Calculated properties

1. hexagonal GeSb4Te7 [P-3m1], +1.5% uniaxial strain along [11-20]: B1WC (remark: doubtful) computed VBM–CBM gap 0.70 eV [experimental value: GeSb4Te7 (amorphous): optical gap = 0.5 eV (film, optical transmission)]
2. AlSc2Ga2N5 [R-3m]: DFT (LDA) computed VBM–CBM gap 0.74 eV
3. Al3GaSb2Bi2 [Fmm2], -3% axial strain along [010] at fixed cross-section: CAM-B3LYP+SOC computed VBM–CBM gap 2.55 eV
4. alpha-Zn2V2O7 [C2/c], applied [010]–[100] shear of +1.5%: DFT (r2SCAN) computed VBM–CBM gap 2.80 eV
5. SrBi2S6 [P-31m], +2% axial strain in the [1-100] direction: DFT (r2SCAN) computed VBM–CBM gap 0.18 eV
6. β-HfMo2O8: r²SCAN+rVV10 computed VBM–CBM gap 3.31 eV
7. CoSb2 [I4/mcm]: AM05 computed VBM–CBM gap 0.00 eV [experimental value: CoSb2 (P21/c): band gap = 0.17 eV (thermal gap)]
8. BeMgZn2S4 [P-42m], -1% (100) biaxial strain: MS2 computed VBM–CBM gap 3.40 eV
9. Ga2SeTe2 [Cc], -0.5% biaxial strain in the (010) plane: sX-LDA computed VBM–CBM gap 1.67 eV [experimental value: unstrained Ga2SeTe2 (defect zincblende, vacancies without long-range order, F-43m): band gap = 1.27 eV (optical transmission and reflectance)]
10. CaAuSb [P63mc]: DFT (LDA) computed VBM–CBM gap 0.00 eV
11. Cs2HfCl4Br2 [C2/m], +3% biaxial strain in the (100) plane: optB88-vdW computed VBM–CBM gap 3.61 eV
12. In2Ga2P3Sb [R3m], on the lattice of In2Ga2As3Sb: r²SCAN+D3(BJ) computed VBM–CBM gap 0.00 eV
13. InAlO3 [R-3]: DD-RSH-CAM computed VBM–CBM gap 5.82 eV
14. Pd9AlIn2 [Immm], +2.4% biaxial strain in the (001) plane, other dimensions held: HSEsol computed VBM–CBM gap 0.00 eV
15. CaHgF4 [P4/nmm], periodic 2/2 multilayer: DSH computed VBM–CBM gap 6.51 eV
16. ZrGeO4 [I41/amd], -0.5% (001) biaxial strain: DD-r²SCANH computed VBM–CBM gap 7.42 eV
17. Mg6ZrO8 [Fm-3m]: RS-DDH computed VBM–CBM gap 7.48 eV
18. Mg3Cd2O5 [I4/mmm]: mBJ computed VBM–CBM gap 2.43 eV
19. RbKNaAs [F-43m]: WC computed VBM–CBM gap 0.59 eV
20. YCo [Cmcm], on the lattice of YGe: hybrid DFT (HSE06) computed VBM–CBM gap 0.00 eV
21. AgSc2AsSe2 [I-4m2], +3% uniaxial strain along [100]: hybrid DFT (HSE06) computed VBM–CBM gap 1.92 eV
22. LaBN2 [R-3m], (10-10) plane strained biaxially by -2.25%, remaining dimensions unchanged: hybrid DFT (HSE06) computed VBM–CBM gap 3.71 eV
23. CsTaN2 [Fd-3m], on the lattice of CsVN2: DFT (LDA) computed VBM–CBM gap 2.74 eV
24. ErVO4 [I41/a]: DFT (PBEsol) computed VBM–CBM gap 0.55 eV